First-principles data

## IrNi3Sn4 in R3m
DFT (LDA) results
volume per atom: 16.4 Å³ per atom

## Cs2HgGeBr6 in P4/mmm
DFT-PBEsol results
volume per atom: 33.4 Å³ per atom

## Al3Sc2YN6 in Cm
DFT-PBEsol results
average electron effective mass: 0.34 m_0

## Ge2Bi2Te5 in R3m, ε_biax = +0.75% in the (0001) plane
DFT (LDA) results
strain energy Es: 0.871 meV/atom
mean in-plane stress σ∥ (positive = tensile): 0.610 GPa

## AlOCl in Pmmn, +2% uniaxial strain along [100], other dimensions held
MACE-MPA-0+D3(BJ) (machine-learned potential) results
strain energy Es: 3.752 meV/atom
axial stress under uniaxial loading (tensile positive): 3.767 GPa

## PbGeBr4 in C2/m, with the lattice vectors of PbGeCl4
WC results
computed band-gap energy: 1.88 eV

## ZnHgMgTe3 in Cm
DFT-r2SCAN results
ρ: 5.737 g/cm^3
average nearest-neighbour interatomic distance: 2.705 angstrom
cell length a: 14.95 angstrom
b lattice parameter: 4.506 angstrom
cell parameter along the c axis: 6.395 angstrom
conventional unit cell angle β: 115.2 deg

## SnBa in Cmcm
revPBE results
volume per atom: 41.5 Å³ per atom
experiment: volume = 38.53 Å³/atom (diffraction)

## ordered Hf0.75Zr0.25Se2 in C2/m
PBE+D3(BJ) results
cell length a: 25.11 angstrom
b lattice parameter: 3.724 angstrom
cell parameter along the c axis: 6.437 angstrom
ρ: 7.183 g/cm^3
average nearest-neighbour interatomic distance: 2.667 angstrom
conventional unit cell angle β: 104.8 deg

## TlSbI4 in Cmmm
DFT-PBE results
average electron effective mass: 0.27 m_0

## Ga3Al2As3Bi2 in R3m
MACE-MPA-0 (machine-learned potential) results
shear modulus (VRH average): 19.79 GPa
Young's modulus (Voigt–Reuss–Hill average): 52.08 GPa
c11: 73.84 GPa
c12: 31.71 GPa
c13: 30.31 GPa
c33: 93.28 GPa

## ordered In0.5Ga0.5Bi in R3m
PET-MAD-S 1.6 (machine-learned potential) results
volume per atom: 35.3 Å³ per atom